{"formula": "NiAs-type CrSb", "sg": "P63/mmc", "case": "spins alternating (0001) planes", "xc": "PBEsol", "remark": "doubtful", "DOS near E_F (about ±0.4 eV) [states/eV per atom]": 0.399}
{"formula": "MoRu", "sg": "P-6m2", "case": "(0001) in-plane biaxial strain of +0.8%", "xc": "LDA", "lowest zone-centre optic mode frequency (negative when imaginary) [cm⁻¹]": 142.2}
{"formula": "Ti7C3N4", "sg": "R3m", "case": "(11-20) in-plane biaxial strain of +1.5%", "xc": "PBEsol", "DOS near E_F (about ±0.4 eV) [states/eV per atom]": 0.321, "E_strain [meV atom⁻¹]": 7.828, "mean in-plane normal stress in the tension-positive convention [GPa]": 8.659}
{"formula": "HfSiO4 (hafnium silicate)", "sg": "F-43m", "xc": "HSE06@PBE", "computed direct band gap [eV]": 6.418}
{"formula": "B3N2P", "sg": "Imm2", "xc": "r2SCAN", "computed direct band gap [eV]": 1.001}
{"formula": "NbTaSe2Te2", "sg": "P-6m2", "xc": "PBE", "remark": "doubtful: it includes the strain energy of another functional's geometry", "ΔH_f [eV per atom]": -0.65}
{"formula": "Zn2HfSnO6", "sg": "R3", "xc": "PBE", "remark": "doubtful: it includes the strain energy of another functional's geometry", "ΔH_f [eV per atom]": -2.03}
{"formula": "AlIn3O6", "sg": "R3", "xc": "PBE", "ΔH_f [eV per atom]": -1.88}
{"formula": "K2NiAs2", "sg": "Cmcm", "case": "(100) in-plane biaxial strain of -1.2%", "lab value": "unstrained K2NiAs2 (Cmcm): volume = 26.32 Å³/atom (diffraction)", "xc": "PET-OMat-S+D3(BJ) (machine-learned potential)", "V/N [Å³/atom]": 24.7}
{"formula": "LaTiNO2", "sg": "Pmma", "xc": "PBE", "ΔH_f [eV per atom]": -2.66}
{"formula": "sphalerite-type cadmium selenide", "lab value": "zone-centre TO phonon = 169 cm⁻¹ (zincblende, 300 K)", "xc": "PBE", "remark": "without LO-TO splitting", "highest optical phonon frequency at Γ [cm⁻¹]": 155}
{"formula": "chalcopyrite MgSiN2", "sg": "I-42d", "case": "+0.5% uniaxial strain along [001]", "xc": "PBEsol", "V/N [Å³/atom]": 10.6}